Cd3Zn2Se4Te (R3m) by HISS+SOC → mean electron mass 0.12 m_e
bismuthinite (bismuth sulphide) (Pnma), uniaxial strain ε = -1% along [001] by rev-vdW-DF2 → mean electron mass 0.52 m_e; vs experiment: Bi2S3 (Pnma): electron mass 0.76 m_e (polycrystal, 3.4e+19 carriers per cm³, 295 K)
HfRuBr6 (P-31m) by rev-vdW-DF2 → mean electron mass 1.46 m_e
Na<sub>2</sub>GaBO<sub>4</sub> (I-4) by DFT-PBEsol → mean electron mass 0.43 m_e
BaGa<sub>2</sub>B<sub>2</sub>O<sub>7</sub> (R32) by N12 → mean electron mass 0.62 m_e
Zn4O3S (I-42m), -1.6% uniaxial strain along [110] by DFT-HSE06 → mean electron mass 0.21 m_e
Cu2NbVO6 (R3) by EV93 (remark: doubtful) → mean electron mass 2.22 m_e
Pb<sub>2</sub>BiTaO<sub>6</sub> (C2/m), (100)-plane biaxial strain: -1% by DFT-PBEsol → mean electron mass 0.44 m_e